DFT results

## bismuth dioxide (#15), -1.6% uniaxial strain along [100]
DFT (PBEsol) results
theoretical Eg^dir: 1.334 eV
lab value: unstrained BiO2 (C2/c): band gap 2.0 eV (powder)

## BeHg2ZnTe4 (#160), +2.4% biaxial strain in the (10-10) plane
GW (G0W0@r2SCAN) results
theoretical Eg^dir: 0.487 eV

## CaAlGa3O7 (P1), +2% uniaxial strain along [010]
rev-vdW-DF2 results
theoretical Eg^dir: 2.914 eV

## Ga2AlP2As (#8), +1.6% uniaxial strain along [100]
DD-PBE0 results
theoretical Eg^dir: 1.889 eV

## magnesium metavanadate (#12)
PBEsol+U results
theoretical Eg^dir: 2.881 eV

## Ga3BP4 (P-4m2)
DFT-LDA results
theoretical Eg^dir: 0.501 eV

## chalcopyrite CdSnAs2 (I-42d), +0.8% biaxial strain in the (110) plane
hybrid DFT (HSE06) results
theoretical Eg^dir: 0.254 eV
E_strain: 1.067 meV per atom
avg. in-plane stress (+ = tension): 0.869 GPa
lab value: unstrained CdSnAs2 (chalcopyrite, I-42d): band gap 0.26 eV (0 K)

## Rb2KInBr4 (#10), -1% uniaxial strain along [001]
WC results
theoretical Eg^dir: 3.118 eV

## InGa3P3Sb (#160)
HISS results
theoretical Eg^dir: 0.729 eV
reciprocal of the direction-averaged inverse hole effective mass: 0.198 m_e

## Rb2CsNbO4 (I-42m)
RS-DDH results
theoretical Eg^dir: 6.670 eV

## Rb3K3TeS2Se3 (#146), +0.75% uniaxial strain along [1-100]
hybrid DFT (HSE06) results
theoretical Eg^dir: 2.086 eV
E_strain: 0.138 meV per atom
longitudinal stress in uniaxial tension (+) or compression (−): 0.158 GPa

## Li2H6PtO6 (#147), -0.75% biaxial strain in the (0001) plane
rVV10 results
theoretical Eg^dir: 2.487 eV

## wolframite-type magnesium molybdate
HSEsol results
theoretical Eg^dir: 3.913 eV
lab value: MgMoO4 (C2/m): optical gap 4.97 eV (the energy at which the edge's Urbach tails converge, from 100 to 500 K, by optical absorption, on a single crystal)

## Ag4TiTe4 (I-42m)
HISS+SOC results
theoretical Eg^dir: 1.942 eV
reciprocal of the direction-averaged inverse hole effective mass: 0.567 m_e
VRH shear modulus G: 12.74 GPa
polycrystalline Young's modulus (Hill): 34.15 GPa
second-order elastic constant C11: 51.81 GPa
second-order elastic constant C12: 27.76 GPa

## InGaS2 (#11), +1.6% biaxial strain in the (010) plane
r2SCANh results
theoretical Eg^dir: 2.099 eV

## Sc2In2Se5S (#8)
rVV10 results
theoretical Eg^dir: 0.552 eV